At the HSE06+BSE level, Ba2Y2O5 (space group P4/mmm) shows a refractive index at 589 nm with excitons of 2.064.
According to SOGGA, Sn3SeTe2 (space group C2/c) (-1.6% biaxial strain in the (001) plane) has a volume of 28.5 Å³ per atom.
At the PBEsol level, GaMg2N (space group R-3m, no. 166) shows a theoretical band gap of 0.00 eV.
At the HSE06 level, BiNaRb2 (space group P63/mmc, no. 194) shows a density of 3.805 g/cm³, a mean distance to the nearest neighbour of 3.627 Å, a lattice constant a of 5.833 Å, a lattice constant c of 11.93 Å and a mean distance from the Rb site to its 11 nearest neighbours of 3.919 Å.
According to PBEsol, CrW3B4 (space group Imm2, no. 44) has a volume of 9.8 Å³ per atom.
According to PBEsol, Zn6PdTi (space group C2/m, no. 12) has a volume of 14.2 Å³ per atom.
According to rVV10, C8H6Cl4 (space group P-1, no. 2) (remark: doubtful) has a hole mass (harmonic mean over directions) of 2.652 m_e.
According to r²SCAN, AlB2 (space group P6/mmm, no. 191) (in the unit cell of MgB2) (remark: without LO-TO splitting) has a highest zone-center phonon frequency of 918 cm⁻¹. As measured, unstrained AlB2 (hexagonal AlB2-type, P6/mmm) has a highest zone-centre phonon of 980 cm⁻¹ (Raman scattering).
According to PET-OMAD-S (machine-learned potential), ZnMo (space group I4/mmm, no. 139) has a volume of 14.6 Å³ per atom.
According to CHGNet 0.3.0 (machine-learned potential), orthorhombic CuSrO2 (under uniaxial strain of -2.4% in the [001] direction) has a volume of 14.5 Å³ per atom.
According to PBEsol, Ni6VTa (space group Pmm2, no. 25) (ε_biax = +2.4% in the (010) plane) has a density of states within about 0.2 eV of the Fermi level of 0.761 states/eV per atom, an energy relative to the unstrained cell of 17.23 meV/atom and a mean in-plane stress, positive in tension of 9.968 GPa.
At the SevenNet-l3i5 (machine-learned potential) level, AuNi2Ti2 (space group P4/mbm, no. 127) (remark: without LO-TO splitting) shows a highest zone-center phonon frequency of 288 cm⁻¹.
At the MACE-MPA-0 (machine-learned potential) level, In2Ag4YCe (space group P4/mmm, no. 123) shows a shear modulus (Hill average) of 24.90 GPa, a Young's modulus (Hill average) of 66.46 GPa, an elastic constant C11 of 105.1 GPa, an elastic constant C12 of 37.76 GPa, an elastic constant C13 of 56.84 GPa and an elastic constant C33 of 88.99 GPa.
At the r2SCAN+D3(BJ) level, HfSe3 (space group P21/m, no. 11) (under uniaxial strain of +1% in the [100] direction) shows an energy relative to the unstrained cell of 0.647 meV/atom and a uniaxial stress, positive in tension of 0.949 GPa.
According to MACE-MPA-0 (machine-learned potential), AlAg2ZnBa4 (space group C2, no. 5) has a shear modulus (Hill average) of 8.61 GPa, a Young's modulus (Hill average) of 22.41 GPa, a highest zone-centre vibration of the computed cell of 205.2 cm⁻¹, an energy relative to the Pmm2 order with 50% unlike pairs of -3.597 meV/atom, a Poisson's ratio (Hill average) of 0.302 and a longitudinal speed of sound in a polycrystal of 2.505 km/s.
According to r2SCAN+D3(BJ), C26H8Br2F14N2O4 (space group P-1) (remark: doubtful) has a hole mass (harmonic mean over directions) of 4.441 m_e.
According to LDA, Pt2HfSe4Te2 (space group Cm, no. 8) (ε_biax = -1% in the (001) plane) has a density of states within about 0.2 eV of the Fermi level of 0.217 states/eV per atom.
At the BLYP level, AlGa3NAs3 (space group P3m1, no. 156) shows a volume of 22.1 Å³ per atom.
At the PBEsol level, AgNiTi4 (space group P4/mmm, no. 123) shows an elastic constant C33 of 167.2 GPa, an elastic constant C44 of 83.25 GPa, a Poisson's ratio (Hill average) of 0.316, a longitudinal speed of sound in a polycrystal of 5.790 km/s, a transverse speed of sound in a polycrystal of 3.005 km/s and an elastic Debye temperature of 402.6 K.
According to mBEEF, FeB-type TiB has a theoretical band gap of 0.00 eV. In experiments on TiB (Pnma), the band gap is 0 eV (a metal, no gap).
According to r²SCAN, post-perovskite Fe2O3 (ε_biax = -1.6% in the (001) plane) has a volume of 9.5 Å³ per atom. Experimentally, unstrained Fe2O3 (R-3c) has a volume of 10.04 Å³/atom (diffraction).
At the PBEsol+SOC level, In5PdY3 (space group P-62m, no. 189) shows a theoretical band gap of 0.00 eV.
At the PBEsol level, BiEu2Sb2 (space group Immm, no. 71) (under uniaxial strain of +1% in the [010] direction) shows a net magnetic moment of 2.71 μB per atom.
At the rev-vdW-DF2 level, Al4CuPt2 (space group C2/m, no. 12) shows a density of states within about 0.2 eV of the Fermi level of 0.307 states/eV per atom.